Computed values

r²SCAN gives TiCoGa₅ (No. 139) a shear modulus μ of 56 GPa and a Young modulus of 144 GPa.
r2SCAN+rVV10 predicts that CrB₆O₁₂ (No. 148) has a shear modulus μ of 29 GPa and a Young modulus of 66 GPa.
r²SCAN gives V₂GeP₃ (No. 8) a shear modulus μ of 97 GPa and a Young modulus of 235 GPa.
r²SCAN predicts that Rb₃LaIrO₆ (No. 167) has a shear modulus μ of 26 GPa and a Young modulus of 65 GPa.
r2SCAN+rVV10 gives PbSc₂ZrS₆ (No. 12) a shear modulus μ of 32 GPa and a Young modulus of 79 GPa.
Experimentally, LiCoO2 (R-3m) has a shear modulus of 80 GPa (pulse-echo ultrasound) and a Young's modulus of 198 GPa (pulse-echo ultrasound). r²SCAN predicts that layered LiCoO₂ has a shear modulus μ of 102 GPa and a Young modulus of 254 GPa.
r2SCAN+rVV10 gives Hf₃Te₄ (No. 176) a shear modulus μ of 33 GPa and a Young modulus of 83 GPa.
PBEsol gives Mg₆Cu₁₆Si₇ (No. 225) a shear modulus μ of 64 GPa and a Young modulus of 163 GPa.